First-principles data

r2SCAN meta-GGA gives stibiocolumbite (NbSbO4) an energy of formation of -2.3 eV/atom. HSE06 hybrid DFT gives jalpaite Ag3CuS2 an energy of formation of -0.2 eV/atom. BEEF-vdW, with its ensemble's spread predicts that La3Ni [Pnma, orthorhombic] has an energy of formation of -0.2 eV/atom. When La3Ni (Pnma) is measured, the formation enthalpy is -52.1 kJ/mol. r2SCAN meta-GGA predicts that half-Heusler MnIrSn has an energy of formation of -0.3 eV/atom. RPBE predicts that TmPt2 [Fd-3m] has an energy of formation of -1.1 eV/atom. DFT (PBE) gives Li(H2SeO3)(HSeO3) [Pc, monoclinic] an energy of formation of -1.1 eV/atom. In experiments on it, the formation enthalpy is -1371.7 kJ/mol (single crystal, 298.15 K, solution calorimetry). r²SCAN+D4 predicts that inverse spinel MgFe2O4 [Imma, orthorhombic] has an energy of formation of -2.1 eV/atom. Experimentally, MgFe2O4 (Fd-3m) has a formation enthalpy of -1438 kJ/mol (298 K). OFR2 gives Zn3P2S8 [P-4n2, tetragonal] an energy of formation of -0.5 eV/atom. DFT (PBE) predicts that K2Ce(PO4)2 [I41/amd, tetragonal] has an energy of formation of -2.6 eV/atom. rev-vdW-DF2 gives Heusler Ru2MnGa [Fm-3m, cubic] an energy of formation of -0.2 eV/atom. MS2 gives ScF3 [Pm-3m, cubic] an energy of formation of -4.0 eV/atom. Experimentally, it has a formation enthalpy of -1629.2 kJ/mol (298 K). PET-OMat (a learned potential that was trained on PBE), at its own relaxed structure and not DFT's predicts that D022 VPt3 [I4/mmm, tetragonal] has an energy of formation of -0.5 eV/atom. In the lab, VPt3 (I4/mmm) shows a formation enthalpy of -110 kJ/mol, or -0.284 eV/atom (direct synthesis calorimetry at 1473 K). BEEF-vdW predicts that Fe3Al2Si4 [Cmcm] has an energy of formation of -0.4 eV/atom. PBE0 predicts that B2 TmZn has an energy of formation of -0.4 eV/atom. B3LYP predicts that β-MnB has an energy of formation of -0.1 eV/atom. Experimentally, it has a formation enthalpy of -75.3 kJ/mol (orthorhombic, 298.15 K). PBE0 gives Bi2Mo2O9 [P21/c] an energy of formation of -1.7 eV/atom. r²SCAN0 predicts that Pd3Si [Pnma] has an energy of formation of -0.8 eV/atom. In the lab, it shows a formation enthalpy of -253 kJ/mol (298 K). r²SCAN+D3 predicts that NaVSi2O6 [C2/c] has an energy of formation of -2.9 eV/atom. MACE-MPA-0 (a learned potential that was trained on PBE), at its own relaxed structure and not DFT's predicts that LuAu2 [I4/mmm, tetragonal] has an energy of formation of -0.9 eV/atom. HSEsol predicts that beta-PbO2 [P42/mnm] has an energy of formation of -0.8 eV/atom. Measurements on PbO2 (P42/mnm) find a formation enthalpy of -277.4 kJ/mol (tetragonal, 298 K). DFT (PBEsol) predicts that Bi2Hg3S2Cl8 [C2/m, monoclinic] has an energy of formation of -0.8 eV/atom. r²SCAN+rVV10 predicts that zinc-blende GaAs [F-43m] has an energy of formation of -0.4 eV/atom. Measurements on GaAs (F-43m) find a formation enthalpy of -71 kJ/mol, or -0.368 eV/atom (298 K). PBE+D3 predicts that H3PO4 [P21/c, monoclinic] has an energy of formation of -1.6 eV/atom. In experiments on it, the formation enthalpy is -306.2 kcal/mol (relative to white phosphorus). HSE06 hybrid DFT predicts that orthorhombic Bi2WO6 [Pca21, orthorhombic] has an energy of formation of -1.6 eV/atom. As measured, it has a formation enthalpy of -1441 kJ/mol (oxide-melt solution calorimetry). DFT-LDA predicts that α-BiB3O6 [C2, monoclinic] has an energy of formation of -2.4 eV/atom. DFT-LDA predicts that SrB6 [Pm-3m, cubic] has an energy of formation of -0.5 eV/atom. Experiment gives SrB6 (Pm-3m) a formation enthalpy of -50.4 kcal/mol, or -0.312 eV/atom (298 K). B3LYP predicts that zircon-type CeVO4 has an energy of formation of -3.4 eV/atom. vdW-DF-cx gives BaV2O5(SeO3) [Pnma, orthorhombic] an energy of formation of -2.2 eV/atom. HSE06+D3 predicts that DyNiSb [F-43m, cubic] has an energy of formation of -1.2 eV/atom. r²SCAN0 gives monoclinic Li2ZrO3 [C2/c, monoclinic] an energy of formation of -3.0 eV/atom. Experiment gives Li2ZrO3 (C2/c) a formation enthalpy of -1760.2 kJ/mol, or -3.0405 eV/atom (298.15 K). DFT (PBE) gives SeO2 [P42/mbc, tetragonal] an energy of formation of -0.7 eV/atom. Experiment gives it a formation enthalpy of -225.4 kJ/mol (298 K). revPBE gives alpha-Cs3Sb2Cl9 [P321] an energy of formation of -1.4 eV/atom.